Benchmark for pseudobrookite Fe2TiO5

### Volume
| source | value | notes |
|---|---|---|
| HSE06 | 11.33 Å³/atom | calculated |
| PBEsol | 11.25 Å³/atom | calculated |
| CHGNet 0.3.0 (machine-learned potential) | 11.83 Å³/atom | calculated |
| PBE+U | 11.78 Å³/atom | calculated |
| rigid-ion Morse (force field) | 11.05 Å³/atom | calculated |
| r2SCAN+U+rVV10 | 11.38 Å³/atom | calculated |
| r2SCAN | 11.34 Å³/atom | calculated |
| r2SCAN+U | 11.46 Å³/atom | calculated |
| PBE | 11.57 Å³/atom | calculated |
| expt. | 11.32 Å³/atom | diffraction |

### Band gap
| source | value | notes |
|---|---|---|
| PBE+U | 2.20 eV | calculated |
| r2SCAN+U | 2.59 eV | calculated |
| HSE06 | 3.54 eV | calculated |
| r2SCAN | 1.67 eV | calculated |
| GW (G0W0@r2SCAN) | 2.85 eV | calculated |
| PBE | 0.70 eV | calculated |
| r2SCANh | 3.04 eV | calculated |
| r2SCAN+U+rVV10 | 2.59 eV | calculated |
| expt. | 2.3 eV | pseudobrookite, single crystal, approximate value |
| expt. | 2.2 eV | - |
| expt. | 2.1 eV | - |

### Density
| source | value | notes |
|---|---|---|
| r2SCAN+U+rVV10 | 4.37 g/cm³ | calculated |
| PBE | 4.3 g/cm³ | calculated |
| r2SCAN | 4.39 g/cm³ | calculated |
| PBEsol | 4.42 g/cm³ | calculated |
| r2SCAN+U | 4.34 g/cm³ | calculated |
| HSE06 | 4.39 g/cm³ | calculated |
| expt. | 4.39 g/cm³ | pseudobrookite, calculated from unit cell, X-ray |

### Formation energy
| source | value | notes |
|---|---|---|
| r2SCAN | -2.266 eV/atom | calculated |
| HSE06 | -2.286 eV/atom | calculated |
| r2SCAN+U | -2.274 eV/atom | calculated |
| PBE+U | -2.359 eV/atom | calculated |
| r2SCAN+U+rVV10 | -2.271 eV/atom | calculated |
| PBE | -1.899 eV/atom | calculated |
| expt. | -1753.5 kJ/mol, or -2.2717 eV/atom | formation enthalpy, pseudobrookite, 298 K |